DFT results

* LaBiO2I2 in P4mm: rVV10 bulk modulus 35 GPa
* Ga7As2Sb5 in R3m: PET-OMAD-S+D3(BJ) (machine-learned potential) softest optical mode frequency at q = 0 (negative if unstable) 25.43 1/cm, average lattice thermal conductivity at 300 K 14.79 W/m-K, lattice thermal conductivity perpendicular to the c axis at 300 K 15.58 W/m-K, κ_L along the c axis at 300 K 13.20 W/m-K, direction-averaged lattice contribution to the thermal conductivity at 300 K with every element isotopically pure 15.04 W/m-K
* InAl7N5AsP2 in Pm: hybrid DFT (HSE06) calculated band-gap energy 0.4 eV
* 2H-MoTe2 in P63/mmc, -1% biaxial strain in the (0001) plane: hybrid DFT (HSE06) calculated min. direct gap 1.517 eV [measured: unstrained MoTe2 (P63/mmc): smallest direct gap = 1.03 eV (room-temperature photoluminescence)]
* PbHfO3 in P21/m: DFT (PBEsol) formation enthalpy -2.6 eV per atom
* Hf2Si in I4/mcm, +2.4% biaxial strain in the (001) plane: BEEF-vdW elastic strain energy 19.84 meV atom⁻¹, average in-plane stress (tensile positive) 6.899 GPa
* SiO2 in P6322: Vashishta (force field) atomic volume 15 Å^3/atom [measured: SiO2 (P3221): volume = 12.58 Å³/atom (298 K, diffraction)]
* PbPtO4 in P2/m: hybrid DFT (HSE06) (remark: doubtful: it includes the strain energy of another functional's geometry) formation enthalpy -0.6 eV per atom
* SrMg2InSn in I4mm, sheared by +3.6% between the [110] and [001] axes: DFT (r2SCAN) (remark: without LO-TO splitting) maximum zone-center phonon frequency (no LO-TO splitting) 236 1/cm
* CoPt in Pmma: EAM (force field) (remark: not the ground state) atomic volume 13 Å^3/atom [measured: CoPt (P4/mmm): volume = 13.34 Å³/atom (diffraction)]
* IrGe in P63/mmc, on the lattice of IrSn: DFT (r2SCAN) average nearest-neighbor distance 2.703 Å, avg. NN distance at the Ge site (6 neighbors) 2.703 Å
* Al2In3P4Sb in R3m: SCAN+rVV10 calculated band-gap energy 0.0 eV
* SrAs2 in P21/m: DFT (PBEsol) formation enthalpy -0.8 eV per atom
* Ba2OsBiO6 in R-3, at 6 GPa: WC (remark: not the ground state) maximum atom-resolved spin moment 1.579 μB
* Na2PtF6 in Fm-3m: hybrid DFT (HSE06) calculated band-gap energy 4.8 eV
* hexagonal close-packed Ti: DFT (LDA) atomic volume 16 Å^3/atom [measured: volume = 17.64 Å³/atom (diffraction)]
* CdHg3SeS2Te in Cm: r2SCAN+SOC formation enthalpy -0.4 eV per atom
* Ca2PtZn in Amm2: DFT (PBEsol) softest optical mode frequency at q = 0 (negative if unstable) 90.06 1/cm, λ_ep 0.241, electron mean free path (EMFP) at 300 K 10.68 nm
* Zn4S3Se in R3m: SCAN+rVV10 calculated min. direct gap 2.046 eV
* GeSnS3Te in P3m1: DFT (LDA) electronic DOS in a window of about ±0.2 eV centered on the Fermi energy 0.360 states/eV per atom
* CuPtAg4 in C2/m: DFT (PBEsol) softest optical mode frequency at q = 0 (negative if unstable) 66.10 1/cm
* Ga2GeTe in I-42d: hybrid DFT (HSE06) calculated min. direct gap 0.966 eV, m_h* (harmonic average over directions) 0.116 m0
* CdHfO3 in Cmcm: r2SCAN+D3(BJ) formation enthalpy -2.7 eV per atom
* Ca2VAsO7 in Cm, +1% [100] uniaxial strain: HSE06+BSE ground-state direct-exciton binding energy 2.577 eV, energy of the first bright exciton 3.450 eV, real part of the complex refractive index at 589 nm with excitonic effects 1.871
* β-Ga2O3 in C2/m, (001)-plane biaxial strain: -1%: DFT (LDA) elastic strain energy 2.172 meV atom⁻¹, average in-plane stress (tensile positive) -3.292 GPa
* LaTi2Ga2 in I4/mmm: DFT (r2SCAN) softest optical mode frequency at q = 0 (negative if unstable) 112.4 1/cm
* Al3B4N7 in R3m, at 10 gigapascals: DFT (PBEsol) (remark: without LO-TO splitting) maximum zone-center phonon frequency (no LO-TO splitting) 1257 1/cm
* SbB3As4 in P-4m2: DFT (PBEsol) atomic volume 17 Å^3/atom
* Nb5MoCN5 in P3m1: r2SCAN-L electronic DOS in a window of about ±0.4 eV centered on the Fermi energy 0.262 states/eV per atom
* Pb2HfOS3 in Immm: DFT (PBEsol) (remark: without LO-TO splitting) maximum zone-center phonon frequency (no LO-TO splitting) 510 1/cm
* Zn4SeTe3 in Pmm2: Stillinger-Weber (force field) softest optical mode frequency at q = 0 (negative if unstable) 62.86 1/cm
* YSc2In2N5 in R-3m: hybrid DFT (HSE06) calculated min. direct gap 3.008 eV